Computed values

Nb4SnC3 (space group P63/mmc) by PET-OMAD-S (machine-learned potential) => elastic tensor component C44 111.3 GPa, Voigt-Reuss-Hill Poisson ratio ν_VRH 0.279, aggregate compressional wave velocity VP 6.359 km/s, shear sound speed (polycrystalline) 3.521 km/s, ΘD (elastic) 493.4 K
Sr2V3O8 (space group C2/m) by DFT-HSE06 => max. atomic spin moment ms 1.018 μB
Y4Pt4GaSn (space group P4/mbm) by DFT-r2SCAN => E_f -1.18 eV per atom
NaTbO2 (space group R-3m) by HLE17 => max. atomic spin moment ms 5.600 μB
Be2Zn3SSe4 (space group I-4m2) by optPBE-vdW => B0 65 GPa
ZnMgAsO4F (space group C2/c) by DFT-r2SCAN => E_f -2.13 eV per atom
UCo5Si3 (space group P4/mmm) by PBEsol+SOC (remark: doubtful) => magnetic moment 0.39 μB per atom
C18H8N4O2 (space group C2/m), +1% [100] uniaxial strain by r2SCAN+D3(BJ)-ATM => mean atomic volume 9.7 Å³ per atom [measured: unstrained C18H8N4O2 (C2/m): volume 10.04 Å³/atom (296 K, diffraction)]
NaBaTiBiO6 (space group F-43m), +1% (001) biaxial strain by DFT-r2SCAN (remark: doubtful) => conduction-band effective mass 0.34 mₑ
InGaWO6 (space group P-31c), -0.5% [0001] uniaxial strain by DFT-HSE06 => mean atomic volume 11.4 Å³ per atom
Ta7V (space group R-3m) by MS-B86bl => mean atomic volume 17.3 Å³ per atom
AgLiWO4 (space group I-4) by PET-OMat-S (machine-learned potential) => mean atomic volume 16.7 Å³ per atom
CrAl3 (space group I4/mmm), +1% [001] uniaxial strain by DFT (LDA) (remark: not the ground state) => mean atomic volume 13.9 Å³ per atom
ordered ZrPtSe2.5Te1.5 (space group Pm), -1.6% [100] uniaxial strain by DFT (LDA) => theoretical bandgap 0.00 eV
NiSi2P3 (space group Imm2), -3% uniaxial strain along [001] by DFT-r2SCAN => mean atomic volume 16.9 Å³ per atom
LiLaO2 (space group R-3m) by sX-LDA => mean atomic volume 13.4 Å³ per atom
CaTiAs2O8 (space group C2/m) by DFT-r2SCAN (remark: doubtful) => conduction-band effective mass 1.34 mₑ
Cd5OTe4 (space group I-4m2) by DFT-r2SCAN => mean atomic volume 30.2 Å³ per atom
LiCuZnHfS4 (space group P222), uniaxial ε_[010] = +2%, ε⊥ = 0 by DFT-HSE06 => conduction-band effective mass 0.50 mₑ
CsPuCO5 (space group P63/mmc) by DFT-PBEsol => E_f -2.36 eV per atom
Ba3As2S8 (space group P-3m1), +0.75% (0001) biaxial strain by DFT (LDA) => hole effective mass mh* harmonically averaged over directions 0.774 mₑ
Cd3SbCl3 (space group Pm) by PBEsol+D3(BJ) => hole effective mass mh* harmonically averaged over directions 0.213 mₑ
tetragonal GeS2 (space group I-42d) by DFT-r2SCAN => theoretical bandgap 2.97 eV [measured: GeS2 (phase not stated): band gap 3.4 eV]
C10H4Cl5NO2S (space group P-1), -3% [001] uniaxial strain by r2SCAN+D3(BJ) => a 6.755 Å, b 10.66 Å, c-axis lattice parameter 10.38 Å, density 1.831 g/cm3, mean distance to the closest neighbouring atom 1.343 Å, d_min(S–first shell) 1.733 Å [measured: C10H4Cl5NO2S (P-1): a = 6.65, b = 10.787, c = 10.857 Å (single crystal, 293.5 K, single-crystal X-ray diffraction, on the paper's own axes)]
Sc2MnTeO8 (space group Cmmm), spins ferromagnetic by DFT (LDA) => magnetic moment 0.25 μB per atom
Mo6Al7 (space group R-3m), +1% [0001] uniaxial strain by r2SCAN+D3(BJ) => theoretical bandgap 0.00 eV
CaZn5O6 (space group P3m1) by DFT-r2SCAN => density 5.031 g/cm3, mean distance to the closest neighbouring atom 1.989 Å, a 3.317 Å, c-axis lattice parameter 16.04 Å, mean bond length between the Ca site and its 4 nearest neighbours 2.169 Å
CrAs (space group I41md) by WC => N(E) within ~0.2 eV of EF 0.548 states/eV per atom, average band velocity magnitude at EF 2.861 10⁵ m/s, spin polarization near EF 72.82 %, max. atomic spin moment ms 3.242 μB [measured: CrAs (phase not stated): ordered moment 1.7 μB (for Cr, helimagnetic, ambient pressure, neutron diffraction)]
BeCdHgSe3 (space group P3m1), +1% (0001) biaxial strain by DFT-PBEsol => mean atomic volume 24.8 Å³ per atom
MgSiBi2 (space group P4/mmm) by DFT-HSE06 (remark: doubtful: it includes the strain energy of another functional's geometry) => E_f 0.32 eV per atom
ordered Na0.5Li0.5BC (space group P-6m2), +3% [0001] uniaxial strain by MS2 => hole effective mass mh* harmonically averaged over directions 0.622 mₑ
VNb3C2N2 (space group P3m1) by BEEF-vdW => E_f -0.62 eV per atom